Simulation summary

Crystal & Symmetry & Case & Method & Remark & Result & observed \\
\hline
CuBaSO & Pmmm, #47 & ε_[001] = +1.5%, uniaxial & HSE03+SOC & - & theoretical band-gap energy 0.00 eV & - \\
CH3Cl & P21/c & at 2 GPa & rVV10 & - & average volume per atom 10.3 Å³ per atom & - \\
Y$_{6}$Mg$_{2}$N & Fm$\bar{3}$m, #225 & -0.8% biaxial strain parallel to (001) & MACE-MPA-0 (machine-learned potential) & - & average volume per atom 26.6 Å³ per atom & - \\
Fe$_{2}$NiSe$_{4}$ & C2/m, #12 & -0.75% biaxial strain parallel to (001) & r2SCAN & doubtful & average volume per atom 17.6 Å³ per atom & - \\
copper iron sulfide & I$\bar{4}$, #82 & +4.5% uniaxial deformation along [001], cell otherwise fixed & HSE06 & - & maximum local spin moment 3.671 μ_B & unstrained CuFeS2 (chalcopyrite, tetragonal, I-42d): ordered moment 3.85 μB (for Fe, powder neutron diffraction) \\
GaB$_{3}$N$_{4}$ & Imm2, #44 & at a pressure of 4 GPa & rev-vdW-DF2 & doubtful & orientationally averaged effective hole mass (harmonic average) 0.750 m0 & - \\
Zn$_{3}$Pt$_{5}$ & Cmmm, #65 & ε_[001] = -1%, uniaxial & PBEsol & - & average volume per atom 14.3 Å³ per atom & - \\
Sn$_{2}$Fe$_{3}$Ge & P6/mmm, #191 & collinear up-up-down state & mTASK & - & spin polarisation of the electronic states near the Fermi level 4.52 %; maximum local spin moment 2.697 μ_B & - \\